YAcNa2S4 (space group P2/m); rVV10; calculated band gap: 2.4 eV
ScK2CsP2O8 (space group P-3m1); WC; calculated band gap: 4.2 eV
BiSbSe2Te (space group P2_1/m), at 1 gigapascals; r²SCAN+D3(BJ); calculated band gap: 0.6 eV [observed: BiSbSe2Te (tetradymite solid solution, R-3m) at ambient pressure: band gap 0.3 eV (77 K, scanning tunneling spectroscopy)]
zinc-blende InP (space group F-43m), -1.5% biaxial strain in the (110) plane; TM; calculated band gap: 0.9 eV [observed: unstrained InP (zincblende, F-43m): band gap 1.42 eV (direct)]
Sc4CuC2S (space group P-6m2); HSE; calculated band gap: 0.0 eV
SrLiAs (space group P4/nmm); SOGGA; calculated band gap: 0.6 eV
3C-SiC (space group F-43m), +0.5% biaxial strain parallel to (110); PBEsol+D3; calculated band gap: 1.2 eV [observed: unstrained SiC (3C, F-43m): band gap 2.39 eV]
ZnGe2O5 (space group C2/c); DFT-LDA; calculated band gap: 1.9 eV
CuS (space group P63mc), +2.4% biaxial strain in the (0001) plane; r²SCAN; calculated band gap: 0.0 eV
Sn2Be2P3As (space group C2), +1.2% biaxial strain parallel to (001); mBJ; calculated band gap: 1.4 eV
InAgP2Se5S (space group P1); RS-DDH; calculated band gap: 1.7 eV
In3Al2As5 (space group R3m), at 4 GPa; r²SCANh; calculated band gap: 1.5 eV